First-principles data

K2NiF4-type Ca2SiO4 (space group I4/mmm), +2.4% uniaxial strain along [110] / HSE06+BSE / refractive index at 589 nm including excitonic effects 1.965 [observed: unstrained Ca2SiO4 (larnite): refractive index = 1.715 (at 589 nm, single tabulated value)]
RbCdCl<sub>3</sub> (space group P6<sub>3</sub>/mmc), ε<sub>biax</sub> = +1.5% in the (10-10) plane / HSE06+BSE / refractive index at 589 nm including excitonic effects 1.829 [observed: unstrained RbCdCl3 (Pnma): refractive index = 1.694 (powder, at 589 nm, least principal value, grain immersion in white light)]
LuSBr (space group Pmmn), at the lattice parameters of TbSBr / HSE06+BSE / refractive index at 589 nm including excitonic effects 2.398
Rb<sub>2</sub>NaInCl<sub>4</sub> (space group P2/m) / HSE06+BSE / refractive index at 589 nm including excitonic effects 2.029
zincblende BN, +3.6% uniaxial deformation along [001] / HSE06+BSE / refractive index at 589 nm including excitonic effects 2.260 [observed: unstrained BN (cubic (zincblende), F-43m): refractive index = 2.117 (at 589 nm, 300 K)]
InGa<sub>2</sub>AlO<sub>6</sub> (space group R-3) / HSE06+BSE / refractive index at 589 nm including excitonic effects 1.998
MgHgS<sub>2</sub> (space group R-3m), ε<sub>biax</sub> = -0.5% in the (0001) plane / HSE06+BSE / refractive index at 589 nm including excitonic effects 2.723
ilmenite-type ZnSnO<sub>3</sub> (space group R-3), +3.6% uniaxial deformation along [0001] / HSE06+BSE / refractive index at 589 nm including excitonic effects 2.081
GaAlS<sub>3</sub> (space group Cc) / HSE06+BSE / refractive index at 589 nm including excitonic effects 2.485
CaTa2O6 (space group Imm2) / HSE06+BSE / refractive index at 589 nm including excitonic effects 2.367
LuSbO<sub>4</sub> (space group P2/c) / HSE06+BSE / refractive index at 589 nm including excitonic effects 2.063
Cs<sub>3</sub>KH<sub>4</sub>O<sub>4</sub> (space group P1) / HSE06+BSE / refractive index at 589 nm including excitonic effects 1.784
Be<sub>3</sub>HgS<sub>2</sub>Se<sub>2</sub> (space group Fmm2) / G0W0+BSE / refractive index at 589 nm including excitonic effects 2.649
rhombohedral LaAlO<sub>3</sub> / HSE06+BSE / refractive index at 589 nm including excitonic effects 2.158 [observed: refractive index = 2 (single crystal, at 611 nm)]
AlGaN<sub>2</sub> (space group P-4m2), superlattice, 3/3 stacking / G0W0+BSE / refractive index at 589 nm including excitonic effects 2.213
MgZnTe<sub>2</sub> (space group Pmc2<sub>1</sub>) / G0W0+BSE / refractive index at 589 nm including excitonic effects 2.774
h-BN-type MgO / HSE06+BSE / refractive index at 589 nm including excitonic effects 1.795 [observed: MgO (periclase, Fm-3m): refractive index = 1.73 (single crystal, visible)]
zinc-blende BeSe (space group F-43m), +3.38% shear strain between [001] and [110] / HSE06+BSE / refractive index at 589 nm including excitonic effects 2.638
ZnHfO<sub>3</sub> (space group R3c), under uniaxial strain of +1.5% in the [1-100] direction, other dimensions fixed / HSE06+BSE / refractive index at 589 nm including excitonic effects 2.182
RbLiBr<sub>2</sub> (space group Immm) / HSE06+BSE / refractive index at 589 nm including excitonic effects 1.816
Sc<sub>2</sub>ZnSnO<sub>6</sub> (space group R3), -2% uniaxial deformation along [0001] / G0W0+BSE / refractive index at 589 nm including excitonic effects 2.117
CdClI (space group P3m1) / HSE06+BSE / refractive index at 589 nm including excitonic effects 2.327
PbClI (space group P-1) / HSE06+BSE / refractive index at 589 nm including excitonic effects 2.684
alpha-PbO2-type GeO<sub>2</sub> (space group Pbcn), +4.5% shear, axes [010] and [100] / HSE06+BSE / refractive index at 589 nm including excitonic effects 2.021 [observed: unstrained GeO2 (amorphous): refractive index = 1.607 (at 589 nm)]
HZnOF (space group Pnma) / HSE06+BSE / refractive index at 589 nm including excitonic effects 1.723
Mg2NCl (space group P63/mmc) / G0W0+BSE / refractive index at 589 nm including excitonic effects 2.184
MgLuAlO4 (space group Imma), +2% uniaxial strain along [010], other dimensions held / HSE06+BSE / refractive index at 589 nm including excitonic effects 1.911
MgSi2O5 (space group Cmcm), on the lattice of MgTi2O5 / HSE06+BSE / refractive index at 589 nm including excitonic effects 1.953
ZnSe (space group P3m1), at the lattice parameters of ZnS / HSE06+BSE / refractive index at 589 nm including excitonic effects 2.769 [observed: unstrained ZnSe (cubic, F-43m): refractive index = 2.6 (single crystal, at 633 nm)]
AlB<sub>4</sub>N<sub>5</sub> (space group I-4), ε<sub>biax</sub> = +1.5% in the (001) plane / HSE06+BSE / refractive index at 589 nm including excitonic effects 2.143
GeSiO<sub>4</sub> (space group Cmmm), ε<sub>biax</sub> = -1% in the (001) plane / HSE06+BSE / refractive index at 589 nm including excitonic effects 1.923
GaGeO<sub>3</sub> (space group P-31m), at the lattice parameters of GaSiO<sub>3</sub> / HSE06+BSE / refractive index at 589 nm including excitonic effects 1.905